Calculations on In (space group #139) with WC yield a volume of 25.2 Å³ per atom. Experiment gives it a volume of 26.02 Å³/atom (diffraction).

With DFT (PBEsol), we obtain for Al₂GaSc₃N₆ (space group #8) a volume of 12.0 Å³ per atom.

With DFT (PBEsol), we obtain for CuAu-type InCuS₂ (-1% [110] uniaxial strain) a volume of 20.8 Å³ per atom. Experiment gives unstrained InCuS2 (I-42d) a volume of 21.22 Å³/atom (diffraction).

Calculations on Ca₃GeO₅ (space group #140) with DFT (PBEsol) yield a volume of 12.7 Å³ per atom.

With MACE-MPA-0 (machine-learned potential), we obtain for Au₃Y₂Si (space group #25) (biaxially strained by +1% in the (100) plane) a volume of 21.5 Å³ per atom.

With DFT (r2SCAN), we obtain for AlVTi (space group #107) (remark: doubtful) a volume of 15.7 Å³ per atom.

Calculations on Mo₂W₂Se₃Te₅ (space group #156) (biaxially strained by -3% in the (0001) plane) with r2SCAN+rVV10 yield a volume of 22.7 Å³ per atom.

With hybrid DFT (HSE06), we obtain for ZnCa₂O₃ (space group #71) a volume of 12.4 Å³ per atom.

Calculations on CdLiKS₂ (space group #12) with DFT (r2SCAN) yield a volume of 24.8 Å³ per atom.

Calculations on NaCs₃O₈ (space group #12) with DFT (r2SCAN) yield a volume of 20.2 Å³ per atom.

With DFT-LDA, we obtain for GaInSSe (space group #31) (biaxially strained by +1% in the (001) plane) (remark: doubtful: it relaxed to a cell whose proportions differ from the given one's by over 8%) a volume of 22.4 Å³ per atom.

With DFT (r2SCAN), we obtain for Sr₂Se₃ (space group #2) a volume of 30.2 Å³ per atom.

Calculations on GaCrVC (space group #164) with DFT (r2SCAN) yield a volume of 11.4 Å³ per atom.

With PET-OMat-S (machine-learned potential), we obtain for Pt₄Ge (space group #2) a volume of 15.7 Å³ per atom.

Calculations on La₂Te₂S (space group #166) (biaxially strained by -1.5% in the (0001) plane) with HSE06+D3 yield a volume of 35.0 Å³ per atom.

With DFT (PBEsol), we obtain for Al₆MoNb (space group #123) (-4.5% [001] uniaxial strain) a volume of 14.9 Å³ per atom.